r2SCAN predicts that BaHgPH in P4/nmm has an atomic volume of 22.3 Å^3/atom.
LDA predicts that rhombohedral In2Al3P4Sb in R3m (+2% equibiaxial strain in (11-20)) has an atomic volume of 24.2 Å^3/atom.
PET-OMAD-S (machine-learned potential) predicts that TlSe-type In0.5Ga0.5Se in I4/mcm has an atomic volume of 24.6 Å^3/atom.
EAM (force field) gives tetragonal Fe3Pt2Ni in P4/mmm an atomic volume of 12.2 Å^3/atom.
SevenNet-l3i5 (machine-learned potential) predicts that triclinic K2ScInI4Br2 in P-1 has an atomic volume of 42.9 Å^3/atom.
rVV10 predicts that PtSnS4 in C2/m (remark: doubtful: it relaxed to a cell whose proportions differ from the given one's by over 8%) has an atomic volume of 21.6 Å^3/atom.
As measured, SiC (F-43m) has a volume of 10.35 Å³/atom (diffraction). PET-OMAD-S+D3(BJ) (machine-learned potential) gives 3C-SiC an atomic volume of 10.2 Å^3/atom.
MACE-MPA-0 (machine-learned potential) gives tetragonal Al3PAs2 in I4/mmm an atomic volume of 17.6 Å^3/atom.
vdW-DF-C09 gives Ru2AuAl3 in Cmmm an atomic volume of 14.0 Å^3/atom.
Measurements on MgTe2 (Pa-3) find a volume of 28.89 Å³/atom (diffraction). PET-OMAD-S (machine-learned potential) gives MgTe2 in I4/mcm an atomic volume of 26.5 Å^3/atom.
r2SCAN gives CdZn3W4O16 in P2 (-1% biaxial strain in the (100) plane) an atomic volume of 11.2 Å^3/atom.
HSE06 predicts that cubic HfZr3Ir4As4 in P-43m has an atomic volume of 18.9 Å^3/atom.
LDA gives trigonal ZrSn2S5Se in P3m1 an atomic volume of 21.8 Å^3/atom.
Experimentally, unstrained ZnIn2S4 (R3m) has a volume of 22.65 Å³/atom (diffraction). r²SCAN+D3(BJ) predicts that rhombohedral ZnIn2S4 in R3m (+1% biaxial strain in the (0001) plane) has an atomic volume of 22.9 Å^3/atom.
As measured, unstrained AlSb (F-43m) has a volume of 28.86 Å³/atom (diffraction). r2SCAN predicts that wurtzite AlSb (+1.5% equibiaxial strain in (0001)) has an atomic volume of 30.3 Å^3/atom.
r²SCAN+rVV10 gives In2Se2S in Cm an atomic volume of 26.1 Å^3/atom.
r2SCAN predicts that Ga4AlP2Sb3 in Cm has an atomic volume of 25.1 Å^3/atom.
PET-OMAD-S (machine-learned potential) gives trigonal MgP2O6 in P-31m an atomic volume of 8.7 Å^3/atom.
PBEsol predicts that L12 PtCu3 (uniaxial strain ε = +3% along [110]) has an atomic volume of 12.4 Å^3/atom.
Experiment gives KNaSe (Pnma) a volume of 28.00 Å³/atom (diffraction). r²SCAN+D4 gives tetragonal KNaSe in P4/nmm an atomic volume of 28.6 Å^3/atom.
r²SCAN+rVV10 gives rhombohedral FrFeF6 in R-3m an atomic volume of 17.2 Å^3/atom.
optB86b-vdW predicts that RuCo2Ag in P3m1 (at 3 GPa) has an atomic volume of 12.9 Å^3/atom.
PET-OMAD-S (machine-learned potential) gives monoclinic SbInS3 in P2_1/m an atomic volume of 23.8 Å^3/atom.
As measured, BP (F-43m) has a volume of 11.77 Å³/atom (diffraction). r2SCAN predicts that wurtzite BP has an atomic volume of 11.7 Å^3/atom.